Computed values

formula & symmetry & system & theory & remark & result & measured \\
\hline
α-stannous sulfide & - & - & LDA & - & polycrystalline shear modulus in the Voigt-Reuss-Hill approximation 26.90 GPa; E_VRH 67.20 GPa; polycrystalline Poisson's ratio ν (Hill average) 0.249 & shear modulus 23.11 GPa (polycrystal, 97% dense, ultrasonic speeds), Young's modulus 39.6 GPa (ultrasonic pulse echo), Poisson's ratio 0.251 (polycrystal, 97% dense, ultrasonic longitudinal and transverse speeds) \\
zinc-blende BP & F-43m & - & r²SCAN & - & polycrystalline shear modulus in the Voigt-Reuss-Hill approximation 173.4 GPa; E_VRH 388.1 GPa; C11 361.2 GPa; C12 73.99 GPa; C44 196.8 GPa & shear modulus 136 GPa, Young's modulus 362 GPa (polycrystal, nanoindentation), C11 315 GPa (zincblende), C12 100 GPa (293 K), C44 160 GPa (zincblende, 298 K, Brillouin scattering) \\
AuCo₂Sn & P6̄m2, #187 & - & SevenNet-l3i5 (machine-learned potential) & - & polycrystalline shear modulus in the Voigt-Reuss-Hill approximation 26.98 GPa; E_VRH 75.71 GPa; C11 155.8 GPa; C12 134.9 GPa; C13 93.26 GPa; C33 214.8 GPa & - \\
Cd₂Zn₂S₃Se & P3m1, #156 & - & MACE-MPA-0 (machine-learned potential) & - & polycrystalline shear modulus in the Voigt-Reuss-Hill approximation 19.92 GPa; E_VRH 53.30 GPa; C11 80.95 GPa; C12 43.68 GPa; C13 34.62 GPa; C33 107.3 GPa & - \\
Sc2Cd2CP2 & P-6m2 & - & PET-OMAD-S (machine-learned potential) & - & polycrystalline shear modulus in the Voigt-Reuss-Hill approximation 40.71 GPa; E_VRH 106.5 GPa; C11 138.2 GPa; C12 80.74 GPa; C13 45.30 GPa; C33 216.7 GPa & - \\
C40 VSi2 & P6222 & - & MACE-MPA-0 (machine-learned potential) & - & polycrystalline shear modulus in the Voigt-Reuss-Hill approximation 148.8 GPa; E_VRH 365.7 GPa; C11 424.9 GPa; C12 97.03 GPa; C13 129.3 GPa; C33 467.5 GPa & shear modulus 147.9 GPa (single crystal, Hill average of measured single-crystal elastic constants), Young's modulus 331 GPa, C11 357.8 GPa (experimental value quoted from Chu et al. 1996), C12 50.6 GPa (experimental value quoted from Chu et al. 1996), C13 68.1 GPa (experimental value quoted from Chu et al. 1996), C33 422.3 GPa (experimental value quoted from Chu et al. 1996) \\
ZrMoN₂ & P3̄m1, #164 & - & SevenNet-l3i5 (machine-learned potential) & - & polycrystalline shear modulus in the Voigt-Reuss-Hill approximation 87.48 GPa; E_VRH 241.3 GPa; C11 411.2 GPa; C12 239.7 GPa; C13 320.6 GPa; C33 496.7 GPa & - \\
Sn3Ge2Si & P3m1 & - & MACE-MPA-0 (machine-learned potential) & - & polycrystalline shear modulus in the Voigt-Reuss-Hill approximation 22.11 GPa; E_VRH 58.90 GPa; C11 92.40 GPa; C12 44.44 GPa; C13 39.56 GPa; C33 94.77 GPa & - \\
ScGaN₂ & P3m1, #156 & - & PET-MAD-S 1.6 (machine-learned potential) & - & polycrystalline shear modulus in the Voigt-Reuss-Hill approximation 61.39 GPa; E_VRH 162.6 GPa; C11 252.1 GPa; C12 111.6 GPa; C13 115.6 GPa; C33 204.1 GPa & - \\
MoWO₅ & Amm2, #38 & - & PET-OMAD-S (machine-learned potential) & - & polycrystalline shear modulus in the Voigt-Reuss-Hill approximation 75.99 GPa; E_VRH 205.2 GPa; Γ-point frequency of the computational cell's topmost phonon branch 777.2 cm-1; polycrystalline Poisson's ratio ν (Hill average) 0.350; polycrystalline longitudinal elastic wave velocity vl 7.115 km/s; transverse wave speed cT in a polycrystalline solid 3.417 km/s & - \\
TaNb₂WRu₂ & P4mm, #99 & - & SevenNet-l3i5 (machine-learned potential) & - & polycrystalline shear modulus in the Voigt-Reuss-Hill approximation 28.70 GPa; E_VRH 82.17 GPa; C11 214.7 GPa; C12 201.8 GPa; C13 182.9 GPa; C33 239.5 GPa & - \\
elemental selenium & P3₁21, #152 & - & PET-OMat-S+D3(BJ) (machine-learned potential) & - & polycrystalline shear modulus in the Voigt-Reuss-Hill approximation 14.79 GPa; E_VRH 37.08 GPa; C11 34.61 GPa; C12 10.22 GPa; C13 22.34 GPa; C33 70.63 GPa & shear modulus 9 GPa, Young's modulus 23.4 GPa (hexagonal, isotropic average from single-crystal elastic constants, ultrasonics), C11 18.7 GPa (hexagonal, single crystal, 300 K), C12 7.1 GPa (hexagonal, single crystal, 300 K), C13 26.2 GPa (hexagonal, single crystal, 300 K), C33 74.1 GPa \\
AlScGaN3 & I4mm & - & PET-OMAD-S (machine-learned potential) & - & polycrystalline shear modulus in the Voigt-Reuss-Hill approximation 149.0 GPa; E_VRH 362.6 GPa; C11 426.9 GPa; C12 36.65 GPa; C13 158.2 GPa; C33 365.1 GPa & - \\
W₂Se₃Te & Pmm2, #25 & - & PET-OMat-S+D3(BJ) (machine-learned potential) & - & polycrystalline shear modulus in the Voigt-Reuss-Hill approximation 34.12 GPa; E_VRH 84.36 GPa; energy relative to the Pmn21 ordering 1.121 meV/atom; polycrystalline Poisson's ratio ν (Hill average) 0.236 & - \\
AuAgCd₂Pb₂ & F222, #22 & - & SevenNet-l3i5 (machine-learned potential) & doubtful: it relaxed to a cell whose proportions differ from the given one's by over 8% & polycrystalline shear modulus in the Voigt-Reuss-Hill approximation 7.56 GPa; E_VRH 21.52 GPa & - \\
Sr2FeCuO6 & Fm-3m & - & PET-OMat-S (machine-learned potential) & - & polycrystalline shear modulus in the Voigt-Reuss-Hill approximation 66.26 GPa; E_VRH 167.9 GPa; C11 205.4 GPa; C12 77.66 GPa; C44 67.91 GPa; polycrystalline Poisson's ratio ν (Hill average) 0.267 & - \\
MgMnO₂ & P3m1, #156 & - & PET-OMat-S (machine-learned potential) & not the ground state & polycrystalline shear modulus in the Voigt-Reuss-Hill approximation 36.52 GPa; E_VRH 98.36 GPa; C11 159.1 GPa; C12 83.69 GPa; C13 83.58 GPa; C33 143.0 GPa & - \\
NbMoAl10 & P312 & - & PET-OMat-S (machine-learned potential) & - & polycrystalline shear modulus in the Voigt-Reuss-Hill approximation 90.23 GPa; E_VRH 212.8 GPa; C11 211.7 GPa; C12 47.41 GPa; C13 62.42 GPa; C33 228.5 GPa & - \\
Sn₂PbSi₅ & P4̄2m, #111 & - & GGA-PBEsol & doubtful: differences from other cells or methods may come from unequal k-meshes, smearings or other settings & polycrystalline shear modulus in the Voigt-Reuss-Hill approximation 38.52 GPa; E_VRH 96.27 GPa; C11 101.1 GPa; C12 44.84 GPa; C13 46.07 GPa; C33 100.8 GPa & - \\
ZrPtSe₄ & P2/m, #10 & - & SevenNet-0+D3(BJ) (machine-learned potential) & - & polycrystalline shear modulus in the Voigt-Reuss-Hill approximation 14.44 GPa; E_VRH 40.12 GPa; polycrystalline Poisson's ratio ν (Hill average) 0.390 & - \\
trigonal tellurium & P3₂21, #154 & - & LDA & - & polycrystalline shear modulus in the Voigt-Reuss-Hill approximation 24.65 GPa; E_VRH 61.25 GPa; energy difference ΔE with respect to the P3121 phase 0.00 meV/atom; polycrystalline Poisson's ratio ν (Hill average) 0.243 & shear modulus 16 GPa (trigonal), Young's modulus 41 GPa, Poisson's ratio 0.33 (hexagonal) \\
HfZr₂TiSi₄ & Pm, #6 & - & PET-OMat-S (machine-learned potential) & - & polycrystalline shear modulus in the Voigt-Reuss-Hill approximation 88.32 GPa; E_VRH 219.5 GPa & - \\
MgZnSe₂ & R3m, #160 & - & GGA-PBEsol & - & polycrystalline shear modulus in the Voigt-Reuss-Hill approximation 19.94 GPa; E_VRH 53.41 GPa; C11 87.78 GPa; C12 40.85 GPa; C13 35.93 GPa & - \\
Sn₂GePb & Pmm2, #25 & - & PET-MAD-S 1.6 (machine-learned potential) & - & polycrystalline shear modulus in the Voigt-Reuss-Hill approximation 18.08 GPa; E_VRH 47.37 GPa; polycrystalline Poisson's ratio ν (Hill average) 0.310; polycrystalline longitudinal elastic wave velocity vl 3.221 km/s; transverse wave speed cT in a polycrystalline solid 1.689 km/s; θD from elastic constants 173.8 K & - \\
NdLaAl₂Si₂ & Imm2, #44 & - & PET-OMat-S (machine-learned potential) & - & polycrystalline shear modulus in the Voigt-Reuss-Hill approximation 52.99 GPa; E_VRH 130.3 GPa; polycrystalline Poisson's ratio ν (Hill average) 0.230; polycrystalline longitudinal elastic wave velocity vl 5.567 km/s; transverse wave speed cT in a polycrystalline solid 3.299 km/s; θD from elastic constants 386.1 K & - \\
Li6O2ClBr & P4/mmm & - & GGA-PBEsol & - & polycrystalline shear modulus in the Voigt-Reuss-Hill approximation 40.02 GPa; E_VRH 96.35 GPa; C11 96.53 GPa; C12 33.60 GPa; C13 32.96 GPa & - \\
Ga₄PAsSb₂ & P3m1, #156 & constrained to the In₄PAsSb₂ lattice & PET-MAD-S 1.6 (machine-learned potential) & - & polycrystalline shear modulus in the Voigt-Reuss-Hill approximation 26.57 GPa; E_VRH 57.57 GPa; C11 60.32 GPa; C12 8.72 GPa; C13 0.99 GPa; C33 65.35 GPa & - \\
TiSiC₂ & P3m1, #156 & - & PET-MAD-S 1.6 (machine-learned potential) & - & polycrystalline shear modulus in the Voigt-Reuss-Hill approximation 105.8 GPa; E_VRH 266.1 GPa; C11 356.4 GPa; C12 104.6 GPa; C13 86.12 GPa; C33 381.0 GPa & - \\
Ge₂Si₃O₁₀ & C2, #5 & - & rigid-ion Morse (force field) & - & polycrystalline shear modulus in the Voigt-Reuss-Hill approximation 25.80 GPa; E_VRH 68.30 GPa; polycrystalline Poisson's ratio ν (Hill average) 0.324; polycrystalline longitudinal elastic wave velocity vl 7.389 km/s; transverse wave speed cT in a polycrystalline solid 3.775 km/s; θD from elastic constants 437.7 K & - \\
TiAg & Pm3̄m, #221 & constrained to the LuAg lattice & MACE-MPA-0 (machine-learned potential) & - & polycrystalline shear modulus in the Voigt-Reuss-Hill approximation 13.11 GPa; E_VRH 32.47 GPa; C11 25.50 GPa; C12 18.33 GPa; C44 28.72 GPa; polycrystalline Poisson's ratio ν (Hill average) 0.239 & - \\
AuMn₂FeO₄ & Pmmm, #47 & - & MACE-MPA-0 (machine-learned potential) & - & polycrystalline shear modulus in the Voigt-Reuss-Hill approximation 35.81 GPa; E_VRH 99.06 GPa & - \\
Li₂Fe₂PAs & P4mm, #99 & - & SevenNet-0 (machine-learned potential) & - & polycrystalline shear modulus in the Voigt-Reuss-Hill approximation 27.93 GPa; E_VRH 72.34 GPa; C11 129.2 GPa; C12 24.25 GPa; C13 43.04 GPa; C33 66.82 GPa & - \\